formula & space group & theory & result & measured \\
\hline
MgPbSn2Te4 & No. 25 & hybrid DFT (HSE06) & theoretical band gap 0.3 eV & - \\
Ba3O9W2 & No. 166 & vdW-DF-cx & cell volume per atom 14 Å³ per atom & Ba3O9W2 (R-3c): volume 14.80 Å³/atom (diffraction) \\